| crystal | symmetry | system | method | remark | result | experiment |
|---|---|---|---|---|---|---|
| SrHfO3 | Cmcm | +1.5% biaxial strain in the (001) plane | r²SCAN | - | E_strain 5.642 meV per atom; mean biaxial stress (tension positive) 4.370 GPa | - |
| CaMgLi | I4mm | - | PET-OMat-S (machine-learned potential) | - | elastic stiffness constant C44 12.60 GPa; Poisson's ratio (Hill) 0.279; vL (polycrystal) 4.845 km/s; transverse acoustic velocity vT in polycrystalline form 2.682 km/s; θD from the mean sound velocity 294.9 K | - |
| Zr2Au3 | P4/nmm | - | GGA-PBEsol | - | formation energy per atom -0.62 eV per atom | - |
| ordered Hf0.5Zr0.5S2 | P2/m | -2% uniaxial strain along [010] | HSE06+D3 | without LO-TO splitting | maximum zone-center phonon frequency (no LO-TO splitting) 360 cm⁻¹ | - |
| Ni3AgN | Pm-3m | -1.5% biaxial strain in the (001) plane | PET-OMat-S (machine-learned potential) | - | mean atomic volume 11.0 A^3/atom | - |
| Li3PTeSe3 | Cm | +0.75% biaxial strain in the (100) plane | HSE | - | calculated minimum direct band gap 2.592 eV | - |
| ordered Rb0.5Na0.5MgBi | P4mm | - | SG4 | - | mean atomic volume 33.0 A^3/atom | - |
| MgTl2Se4 | R-3m | - | M06-SX | - | calculated minimum direct band gap 0.968 eV | - |
| CaMg2Sb2 | P-3m1 | +0.5% uniaxial strain along [11-20] | r²SCAN | - | lowest ω_opt(Γ) (< 0 if imaginary) 79.56 cm⁻¹; lattice thermal conductivity at 300 K, averaged over x, y and z 5.380 W/(m K); 300 K lattice thermal conductivity (LTC) transverse to the c axis 5.601 W/(m K); lattice thermal conductivity parallel to c (300 K) 4.937 W/(m K); mean κ_lat of the monoisotopic crystal at T = 300 K 5.453 W/(m K) | unstrained CaMg2Sb2 (P-3m1): thermal conductivity 4.55 W/(m K) (polycrystal, 295 K, laser flash) |
| NaBHfO4 | I-4 | on the lattice of NaBTiO4 | r²SCAN | without LO-TO splitting | maximum zone-center phonon frequency (no LO-TO splitting) 952 cm⁻¹ | - |
| L12 NbZn3 | - | - | r²SCAN | - | mean atomic volume 14.9 A^3/atom | volume 15.22 Å³/atom (diffraction) |
| cubic K2LiAlH6 | - | - | r²SCAN | without LO-TO splitting | maximum zone-center phonon frequency (no LO-TO splitting) 1518 cm⁻¹ | - |